formula  space group  system  functional  remark  result  measured
AgAlO2  Pna21  -  r2SCAN  without LO-TO splitting  ω_max(Γ) 871 1/cm  AgAlO2 (3-layer polytype, R-3m): highest zone-centre phonon = 711 cm⁻¹ (powder, Raman)
SnGe3O8  Immm  -  r2SCAN  -  static k value 15  -
In3AlAs2Sb2  P3m1  at 6 GPa  HISS+SOC  -  mean atomic volume 27 A^3/atom  -
KHBr2  R-3m  on the lattice of KHCl2  PBEsol  without LO-TO splitting  ω_max(Γ) 1181 1/cm  -